First-principles data

Crystal, Symmetry, System, Functional, Remark, Result, measured
orthorhombic-I ZrO2, Pbca, "(010) surface, 5.0 Å film", HSE06, -, calculated smallest valence-to-conduction band gap at the same k-point 5.299 eV, "bulk ZrO2 (monoclinic, P21/c): smallest direct gap = 5.3 eV (electron energy loss spectroscopy)"
Pb2SeTe, R3m, -, HSE06, -, calculated largest energy gap near the Fermi level 1.396 eV; calculated gap between the highest occupied and lowest unoccupied levels 1.396 eV, "PbSe0.5Te0.5 (alloy, Fm-3m): band gap = 0.3 eV (300 K, optical gap)"
HgZnSe2, Cm, "(010) surface, 10.3 Å film", PBEsol, -, γ_surf 0.28 J m⁻², -
O2Si, Ibam, "substitutional iron impurity at the silicon site (site 2 of 2), sublattice concentration 1/12", HSE06, -, a 5.077 Å; unit-cell parameter b 11.01 Å; cell length c 8.964 Å; average of the 4 shortest interatomic distances from the doping site 1.759 Å; relative change in volume per atom 2.321 %, -
C15 Ir2Pu, -, "substitutional scandium impurity at the plutonium site, sublattice concentration 1/8", PBEsol, -, density of states within about 0.4 eV of the Fermi energy 1.995 states/eV per atom; spin polarization near the Fermi level 68.76 %; total spin magnetic moment of the cell 33.44 μB; maximum local spin moment 4.748 μB, -
Sr8MgIn2, Immm, -, PBEsol, -, density of states within about 0.4 eV of the Fermi energy 0.898 states/eV per atom, -
Ag3RhZn4, P4/mmm, -, PBEsol, -, K0 130 GPa, -
HgAlSCl, P3m1, "(11-20) surface, 9.1 Å film", r2SCAN+D3(BJ)-ATM, -, ionization energy 5.41 eV, -
BaMn4P4Y, P4/mmm, "substitutional selenium impurity at the phosphorus site (4-fold site), sublattice concentration 1/16", PBEsol+DMFT, -, largest long-lived d-shell local moment in the paramagnetic state 2.422 μB; maximum instantaneous local moment of a d shell 2.890 μB, -
Cu3Ge5K2O14, P-1, -, PBEsol, -, maximum local spin moment 0.615 μB, -
AuCu2Zn, I4/mmm, -, r2SCAN-L, -, density of states within about 0.2 eV of the Fermi energy 0.282 states/eV per atom; ⟨vF⟩ 11.79 10⁵ m/s, -
Fe2GeHf, Fm-3m, "neutral vacant hafnium site, supercell size: 32 atoms, reference: pure elements", rMS-RPBEl, doubtful: it includes the strain energy of another functional's geometry, formation energy 5.69 eV, -